First-principles data

tetragonal Sr2CrTaO6 (P4/mbm, tetragonal) by DFT (PBEsol) (remark: not the ground state) -> highest spin moment of any atom 2.583 μ_B, total energy with respect to the I4/m-ordered phase 33.47 meV atom⁻¹
rhombohedral Y3TiO6 (R3, rhombohedral) by MS1 -> highest spin moment of any atom 0.847 μ_B
RbFe2F5 (Imma) by r2SCAN meta-GGA -> highest spin moment of any atom 3.730 μ_B
Mg2MnIBr5 (Cm), spins alternating (001) planes by HSE06 hybrid DFT -> highest spin moment of any atom 4.555 μ_B
Cr2PdTe6 (P-31m), +1% uniaxial strain along [11-20], other dimensions held by HSE06 hybrid DFT -> highest spin moment of any atom 3.173 μ_B
TiCuAgF8 (P3m1), at 16 GPa by HSEsol (remark: doubtful) -> highest spin moment of any atom 0.863 μ_B
monoclinic VF4 (P21/c, monoclinic), AFM, alternating (001) planes by TASK -> highest spin moment of any atom 1.059 μ_B
MnAg3Se4 (I-42m), spins alternating (001) planes by EV93 -> highest spin moment of any atom 2.583 μ_B
cubic FeIrCuZn (F-43m, cubic) by PBEsol+SOC -> highest spin moment of any atom 2.727 μ_B, largest absolute orbital contribution to an atom's magnetic moment 0.080 μ_B
NpSO5, freestanding sheet, isotropic in-plane strain of +1.2% by HISS -> highest spin moment of any atom 0.792 μ_B
orthorhombic LaMnPd (Pnma, orthorhombic) by DFT (PBE) -> highest spin moment of any atom 3.810 μ_B
monoclinic CrBi3Se6S2 (C2/m, monoclinic) by HSE06 hybrid DFT -> highest spin moment of any atom 3.020 μ_B
double perovskite Ca2CoTeO6, AFM, alternating (001) planes by DFT (PBEsol) -> highest spin moment of any atom 2.476 μ_B, E − E(FM start) 9.17 meV per Co atom [experiment: Ca2CoTeO6 (P21/c): ordered moment = 2.37 μB (for Co, 2.2 K, neutron powder diffraction)]
orthorhombic HMnOI (Pmc21, orthorhombic), under biaxial strain of -3% in the (010) plane by DSH -> highest spin moment of any atom 4.674 μ_B
monoclinic Li2UO3 (C2/m, monoclinic) by HSE06 hybrid DFT -> highest spin moment of any atom 1.608 μ_B
tetragonal Pd9NiAg2 (P4/mmm, tetragonal), under biaxial strain of -1% in the (001) plane by DFT (PBEsol) (remark: doubtful: the k-mesh, or the interpolation on it, may be too coarse) -> highest spin moment of any atom 0.797 μ_B
cubic MoCo2Al (Fm-3m, cubic), up-down-up-down spin configuration by DFT-LDA -> highest spin moment of any atom 0.610 μ_B
Cs2MoF6 (P-3m1) by vdW-DF2 -> highest spin moment of any atom 1.643 μ_B
L10 PtMn, +3% biaxial strain parallel to (100), zero out-of-plane strain by HSE03 -> highest spin moment of any atom 4.347 μ_B [experiment: unstrained PtMn (P4/mmm): ordered moment = 4.3 μB (for Mn, neutron diffraction)]
SnVF5 (Immm), spins ferromagnetic by HSE06 hybrid DFT -> highest spin moment of any atom 1.634 μ_B
LuVO3 (Pnma) by r2SCAN meta-GGA -> highest spin moment of any atom 1.843 μ_B [experiment: ordered moment = 1.18 μB (distorted perovskite, for V, 4.2 K, neutron diffraction)]
Ti5Ag3 (P4/mmm) by PBEsol+SOC (remark: doubtful) -> highest spin moment of any atom 0.522 μ_B
MoSbF6 (R-3) by HSE03 -> highest spin moment of any atom 2.625 μ_B
trigonal ordered ZrVS0.5Se3.5 (P3m1, trigonal) by HSE06+D3(BJ) -> highest spin moment of any atom 1.473 μ_B